Calculated properties

Task: estimate the DFT (PBEsol) result for orthorhombic LaScO3 (space group Pnma, no. 62) (-2% (001) biaxial strain).
Answer: atomic volume 12.8 Å³ per atom
When unstrained LaScO3 (Pnma) is measured, the volume is 13.31 Å³/atom (diffraction).

Q: What does PBE+D3(BJ) give for Zr2VSe3Te3 (space group P3m1, no. 156)?
A: The formation energy from the elements is -0.88 eV/atom.

Q: What does vdW-DF-C09 give for InSi2NbO8 (space group I-4m2, no. 119)?
A: The conduction-band effective mass is 1.55 m0.

Task: estimate the optB88-vdW result for Hg3STe2 (space group P-3m1, no. 164) (at the lattice parameters of Cd3STe2).
Answer: average DOS within approximately ±0.2 eV of the Fermi level 0.489 states/eV per atom

Task: estimate the DFT (LDA) result for Zr3Si5C8 (space group P3m1, no. 156) (-1% [0001] uniaxial strain).
Answer: conduction-band effective mass 0.91 m0

Task: estimate the DFT (PBE) result for the Ta-Ru compound TaRu (space group P4/mmm, no. 123) (+2% biaxial strain parallel to (110), zero out-of-plane strain).
Answer: average DOS within approximately ±0.2 eV of the Fermi level 1.022 states/eV per atom, mean magnitude of the group velocity on the Fermi surface 4.808 10⁵ m/s, ΔE vs. the undeformed cell 21.91 meV atom⁻¹ and mean biaxial stress (tension positive) 10.14 GPa

Q: What does PBE+SOC give for ordered WGe0.5Si1.5 (space group Amm2, no. 38) (-3% (100) biaxial strain) (remark: doubtful)?
A: The average DOS within approximately ±0.2 eV of the Fermi level is 0.087 states/eV per atom.

Q: What does DFT (r2SCAN) give for TaNbGa6 (space group P4/mmm)?
A: The atomic volume is 15.6 Å³ per atom.

Task: estimate the DFT (PBEsol) result for Y2Ga3N5 (yttrium gallium nitride) (space group I4/mmm, no. 139) (remark: doubtful).
Answer: harmonic mean of the directional hole effective masses 0.406 m0

Task: estimate the DFT (PBE) result for the Co-Cu-Al compound CoCuAl3 (space group P3m1, no. 156).
Answer: atomic volume 14.3 Å³ per atom

Q: What does DFT (PBE) give for B3N2P (space group Cm)?
A: The conduction-band effective mass is 0.50 m0.

Task: estimate the DFT (PBEsol) result for Ba2TiO4 (barium titanium oxide) (space group I4/mmm, no. 139) (at the lattice parameters of Sr2TiO4).
Answer: stiffness matrix element C33 399.7 GPa and stiffness matrix element C44 19.39 GPa

Q: What does PET-OMat-S (machine-learned potential) give for the Cu-Co-Ni compound CuCo2Ni (space group P-6m2, no. 187)?
A: The lowest zone-center optical phonon frequency (negative if imaginary) is 87.94 cm-1.

Q: What does DFT (PBEsol) give for ordered Sn0.5Ge0.5O2 (space group Cmmm, no. 65) (external pressure of 2.5 GPa)?
A: The computed electronic band gap is 1.09 eV.

Q: What does PET-MAD-S 1.6 (machine-learned potential) give for Ge5HfN8 (space group Pm, no. 6)?
A: The lowest zone-center optical phonon frequency (negative if imaginary) is 58.59 cm-1.

Task: estimate the MACE-MPA-0 (machine-learned potential) result for CoMnP (space group P-62m) (+0.75% uniaxial strain along [1-100]).
Answer: atomic volume 11.3 Å³ per atom
In experiments on unstrained CoMnP (Pnma), the volume is 11.63 Å³/atom (diffraction).